Crystal & Symmetry & Case & Theory & Remark & Result & experimental value \\
\hline
rhombohedral BS & R$\bar{3}$, rhombohedral & - & r²SCAN & - & calculated E$_{gap}$ 3.41 eV & BS (rhombohedral layered r-BS, R-3m): band gap = 3.1 eV (powder, 300 K, UV-visible absorption spectroscopy) \\
monoclinic Li$_{2}$ThWN$_{4}$ & Pc, monoclinic & - & DD-r2SCANH with spin-orbit coupling & - & DD-r2SCANH minimum direct gap minus fundamental gap 0.12 eV & - \\
ZrCu6Ga6 & Immm & (013) surface & r²SCAN & - & E$_{surf}$ 1.47 J/m² & - \\
TlInGaI3 & P21/m & gap: HSE06, wavelength: 589, thickness: 500 & r2SCAN with independent particles and HSE06's gap, at long wavelengths & - & long-wavelength refractive index (IPA) 2.77; IPA birefringence Δn(0) in the static limit 0.082 & - \\
trigonal (SF$_{3}$)(BF$_{4}$) & P3$_{1}$, trigonal & element: S & BSE on r2SCAN & - & Bethe-Salpeter exciton binding energy E$_{b}$ of the first S 1s absorption peak 8.0 eV; X-ray linear dichroism (XLD) at the sulfur K edge 1.06 Mb & - \\
(210)-oriented orthorhombic CsSnSb surface & Pnma, orthorhombic & - & r²SCAN & - & E$_{surf}$ 0.14 J/m² & - \\
rhombohedral Sc$_{3}$B$_{4}$O & R$\bar{3}$m, rhombohedral & - & r²SCAN & - & net spin moment 0.00 μB per atom & - \\
(0001)-oriented rhombohedral ScSbS$_{3}$ surface & R3m, rhombohedral & - & r2SCAN+rVV10 & may be polar & E$_{surf}$ 0.21 J/m² & - \\
Sc2TiPt6Al3 & I4/mmm & (116) surface & r²SCAN & - & workfunction 4.25 eV & - \\
tetragonal Sn$_{2}$GeO$_{6}$ & P4$_{2}$/mnm, tetragonal & temperature: 300 & r²SCAN & - & largest eigenvalue of κ$_{lat}$ (r2SCAN, phonon BTE, T = 300 K) 32.08 W/(m K); Tr(κ$_{L}$)/3 of the isotopically pure material at room temperature (BTE, r2SCAN functional) 29.87 W/(m K); Γ$_{4ph}$/Γ$_{total}$ of heat-carrying phonons at room temperature (r2SCAN, BTE) 3.0 %; MFP below which phonons contribute 50% of κ$_{lat}$ at room temperature (r²SCAN, BTE) 79.8 nm; lattice thermal conductivity κ$_{a}$ at room temperature from r2SCAN BTE calculations 26.87 W/(m K); BTE-calculated b-direction phonon thermal conductivity κ$_{ph}$ at room temperature in r2SCAN 26.87 W/(m K) & - \\
Rb3LiAg2Si3Te9 & P213 & - & r2SCAN+rVV10 & - & modulus of rigidity 3 GPa; modulus of elasticity in tension 9 GPa & - \\
Co6AlGe & P4/mmm & (001) surface & r²SCAN & - & workfunction 4.34 eV & - \\